DFT results

orthorhombic MoRuAl₄ [Cmmm]
functional: GGA-PBE
calculated band gap: 0.00 eV

rhombohedral NiCoSi₄ [R-3m], Pt_Ni, 1 in every 4 substituted
functional: GGA-PBE
density of states within about 0.4 eV of the Fermi level: 0.215 states/eV per atom

orthorhombic PdSn₄ [Ccce]
functional: GGA-PBE
energy of formation: -0.23 eV/atom
measured: formation enthalpy -135 kJ/mol, or -0.2798 eV/atom

M'-YTaO₄ (010) [P2/c], slab thickness = 16.6 Å
functional: GGA-PBE
calculated smallest direct gap: 4.226 eV
measured: bulk YTaO4 (C2/c): optical gap 5.0 eV (single crystal, absorption edge from Tauc plots of polarized transmittance)

defect chalcopyrite CdGa₂Se₄
functional: PET-OMAD-S (machine-learned potential)
shear modulus (Hill average): 19.90 GPa
Young's modulus (Hill average): 50.29 GPa
elastic constant C11: 52.00 GPa
elastic constant C12: 22.46 GPa
elastic constant C13: 29.43 GPa
elastic constant C33: 53.02 GPa

rhombohedral In₂SeS [R3m], freestanding sheet, 1L nanosheet
functional: DFT-LDA
mean electron mass: 0.20 m_e

W4S5Te3 [Pm], neutral S-on-W antisite (site 2 of 4), 24-atom cell, from the pure elements
functional: PBE+D3(BJ)
defect formation energy: 4.83 eV

tetragonal NaZnSb [P4/nmm], Au_Zn, 1 in every 8 substituted
functional: GGA-PBEsol
density of states within about 0.4 eV of the Fermi level: 0.163 states/eV per atom

MnCo2 [P-3m1]
functional: GGA-PBEsol
lattice constant a: 2.414 Å
lattice constant c: 5.940 Å
density: 9.571 g/cm³
mean distance to the nearest neighbour: 2.402 Å
shortest distance between two atoms: 2.402 Å

cubic Sn₇Ge [P-43m]
functional: GFN1-xTB (tight binding)
bulk modulus: 61 GPa

cubic SrF₂ (111), slab thickness = 16.6 Å
functional: rSCAN
ionization energy: 8.17 eV
measured: SrF2 (Fm-3m): ionisation energy 10.96 eV (printed as work function, Fermi energy plus half the gap)

MoTe₂, neutral V_Te in a sheet, Te-rich environment, 36 atoms per supercell
functional: r²SCAN
remark: doubtful: it includes the strain energy of another functional's geometry
defect formation energy: 2.54 eV

orthorhombic CdZnGeS₄ [Imma]
functional: GGA-PBE
volume: 20.9 Å³/atom

monoclinic ScTaO₄ [C2/c], neutral V_Ta, 24-atom cell, μi = μi(pure element)
functional: r2SCAN+rVV10
remark: doubtful: it includes the strain energy of another functional's geometry
defect formation energy: 17.75 eV

monoclinic ScIn₂Cu₃O₆ [C2/m]
functional: DFT-LDA
remark: doubtful
hole mass (harmonic mean over directions): 3.456 m_e

Pt2SSe3 [P2/m], sheet, 2 layers
functional: optB88-vdW
remark: doubtful
density of states within about 0.2 eV of the Fermi level: 0.141 states/eV per atom

tetragonal AlPO₄ (100) [I-4], slab thickness = 10.1 Å
functional: HSE06@PBE
ionization energy: 9.74 eV

tetragonal PbZnO₂ [P4mm], freestanding sheet, 4-layer slab
functional: r²SCAN
remark: doubtful
electron affinity: 4.16 eV

trigonal CdZnSe₂ [P3m1]
functional: GGA-PBEsol
lattice constant a: 4.128 Å
lattice constant c: 6.838 Å
density: 5.523 g/cm³
mean distance to the nearest neighbour: 2.493 Å
shortest distance between two atoms: 2.440 Å

antiperovskite Sc3InN [Pm-3m], Pb substituting for In, 25% Pb
functional: DFT-LDA
density of states within about 0.4 eV of the Fermi level: 0.507 states/eV per atom

tetragonal SrCdSbF [P4/nmm]
functional: RPBE
remark: doubtful
hole mass (harmonic mean over directions): 0.291 m_e

trigonal ZrSnS₄ [P-3m1]
functional: PBE+D3(BJ)
lattice constant a: 3.646 Å
lattice constant c: 11.47 Å

orthorhombic ThGe₂ (001) [Cmcm], slab thickness = 4.0 Å
functional: r²SCAN
remark: doubtful
density of states within about 0.2 eV of the Fermi level: 0.510 states/eV per atom

hexagonal Zr₂AlN [P6₃/mmc]
functional: GGA-PBEsol
lattice constant a: 3.223 Å
lattice constant c: 14.31 Å

triclinic MoReS₂Se₂ [P1], neutral V_Se (site 4 of 4), 24-atom cell, μi = μi(pure element)
functional: r²SCAN
remark: doubtful: it includes the strain energy of another functional's geometry
defect formation energy: 1.07 eV

tetragonal WO₃ [P4/nmm], neutral Oᵢ, supercell of 32 atoms
functional: GGA-PBEsol
largest shift of a host atom: 0.039 Å

ilmenite-type LiNbO₃ (0001) [R-3], slab thickness = 4.7 Å
functional: optB88-vdW
electron affinity: 2.77 eV
measured: LiNbO3 (R3c): electron affinity 1.5 eV

rhombohedral W₆Cr₇ [R-3m]
functional: r²SCAN
calculated band gap: 0.00 eV

H2NiO2 [P-3m1], sheet, 3 layers
functional: r²SCAN
mean electron mass: 0.75 m_e

Ge [P-3m1], Sn substituting for Ge, 1 in 36
functional: GGA-PBEsol
substitution energy: 0.21 eV

WMoTe₂S₂, freestanding sheet
functional: GGA-PBE
energy of formation: -0.49 eV/atom

dhcp Al (0001), slab thickness = 4.7 Å
functional: r²SCAN
remark: doubtful
density of states within about 0.2 eV of the Fermi level: 0.453 states/eV per atom